| Crystal | Space group | measured | Method | Volume per atom [Å^3/atom] |
|---|---|---|---|---|
| K$_3$GaO$_3$ | C2/m, #12 | - | DFT (r2SCAN) | 17.7 |
| NiTi$_2$S$_4$ | C2/m, #12 | - | r2SCAN+rVV10 | 16.0 |
| Ni₂Sb₂Tb | P4/nmm | - | DFT (r2SCAN) | 19.2 |
| MoSi2-type Hf$_2$Cu | - | volume = 18.64 Å³/atom (diffraction) | DFT (r2SCAN) | 18.5 |
| LuAlO$_3$ perovskite | - | - | DFT (r2SCAN) | 9.9 |
| AuCu3-type TmIn$_3$ | - | volume = 22.10 Å³/atom (diffraction) | DFT (r2SCAN) | 23.9 |
| BaAmO2 | R-3m | - | DFT (r2SCAN) | 18.2 |
| cubic spinel AgIn$_5$S$_8$ | F$\bar{4}$3m, #216 | - | r2SCAN+rVV10 | 22.7 |
| Mg$_5$ZnO$_6$ | P$\bar{3}$m1, #164 | - | DFT (r2SCAN) | 9.4 |
| Cs$_2$CuAuS$_2$ | C2/m, #12 | - | r2SCAN+rVV10 | 31.2 |
| HeAl$_8$ | Fm$\bar{3}$m, #225 | - | DFT (r2SCAN) | 15.6 |
| Mg$_8$Os$_3$SiH$_{18}$ | Pm$\bar{3}$m, #221 | - | DFT (r2SCAN) | 9.5 |